DFT results

hybrid DFT (HSE06) run on ordered Ba0.75Sr0.25O [Cmmm], sulfur dopant on an oxygen site (S_{O}) (next to 4 Ba and 2 Sr), x_S = 25% finished: lattice parameter a = 7.962 Å, b-axis lattice constant = 11.90 Å, c lattice constant = 3.928 Å, doped-site bond distance d_avg, averaged over the 6 nearest neighbours = 2.995 Å, relative change in volume per atom = 15.32 %
DFT (r2SCAN) run on HgGaAlTe4 [I-4], silver dopant on a mercury site (Ag_{Hg}), substitution level 1/5 finished: lattice parameter a = 6.212 Å, c lattice constant = 11.85 Å, doped-site bond distance d_avg, averaged over the 4 nearest neighbours = 2.774 Å, relative change in volume per atom = -0.691 %
DFT (r2SCAN) run on Fr2AgF6 [Fm-3m], zinc dopant on a silver site (Zn_{Ag}), substitution level 1/4 finished: lattice parameter a = 9.246 Å, doped-site bond distance d_avg, averaged over the 6 nearest neighbours = 1.954 Å, relative change in volume per atom = 0.259 %
DFT (r2SCAN) run on Hf3Cu4Si2 [P-62m] finished: lattice parameter a = 6.266 Å, c lattice constant = 3.956 Å
DFT (r2SCAN) run on IrPTe [Pca2_1], sulfur dopant on a phosphorus site (S_{P}), substitution level 1/8 finished: lattice parameter a = 6.071 Å, b-axis lattice constant = 6.098 Å, c lattice constant = 6.057 Å, doped-site bond distance d_avg, averaged over the 4 nearest neighbours = 2.474 Å, relative change in volume per atom = 0.090 %
DFT (PBEsol) run on SrUSe2O8 [P-1] finished: lattice parameter a = 5.697 Å, b-axis lattice constant = 6.775 Å, c lattice constant = 11.27 Å [expt.: a = 5.672, b = 6.763, c = 11.262 Å (single crystal, 193 K, single-crystal X-ray diffraction, on the paper's own axes)]
HSE06+D3 run on WSTe [Pmma] finished: lattice parameter a = 13.62 Å, b-axis lattice constant = 3.320 Å, c lattice constant = 5.694 Å, density ρ = 8.861 g/cm^3, avg. NN distance rNN = 2.490 Å, average interlayer distance d = 6.811 Å
DFT (r2SCAN) run on Pt2CuGa3 [R-3c] finished: lattice parameter a = 6.618 Å, c lattice constant = 15.71 Å
DFT (r2SCAN) run on TiSi2 [P3212], Sn substituting for Si, 1 in 18 finished: lattice parameter a = 4.751 Å, c lattice constant = 6.613 Å, doped-site bond distance d_avg, averaged over the 10 nearest neighbours = 2.763 Å, relative change in volume per atom = 2.780 %
hybrid DFT (HSE06) run on columbite-type SnO2, lithium dopant on a tin site (Li_{Sn}), substitution level 1/16 finished: lattice parameter a = 4.690 Å, b-axis lattice constant = 5.780 Å, c lattice constant = 5.242 Å, doped-site bond distance d_avg, averaged over the 6 nearest neighbours = 2.060 Å, relative change in volume per atom = 0.384 %
DFT (r2SCAN) run on WMoCrC3 [P3m1] finished: lattice parameter a = 2.860 Å, c lattice constant = 8.231 Å, density ρ = 10.47 g/cm^3, avg. NN distance rNN = 2.129 Å, minimum interatomic distance = 2.075 Å
DFT (r2SCAN) run on Ta3Al2C [P4132], P substituting for C, 1 in 4 finished: lattice parameter a = 7.150 Å, doped-site bond distance d_avg, averaged over the 6 nearest neighbours = 2.399 Å, relative change in volume per atom = 3.924 %